DFT results

According to r2SCAN meta-GGA, Co2Ni6Ir (C2/m) has a second-order elastic constant C11 of 372 GPa, a second-order elastic constant C12 of 179 GPa, a second-order elastic constant C13 of 127 GPa, a second-order elastic constant C22 of 298 GPa, a second-order elastic constant C23 of 209 GPa and a second-order elastic constant C33 of 356 GPa.

According to r2SCAN meta-GGA, Hf4Co7Ge6 (Im-3m) has a DOS at EF of 0.37 per eV per atom.

At the r2SCAN+rVV10 level, C18H16N4O2S (P1) shows a mean atomic volume of 9.3 Å3/atom. Experimentally, it has a volume of 9.73 Å³/atom (150 K, diffraction).

According to r2SCAN+rVV10, ZrGeTe3Se (Cmc21) has a ΔHf of -0.70 eV/atom.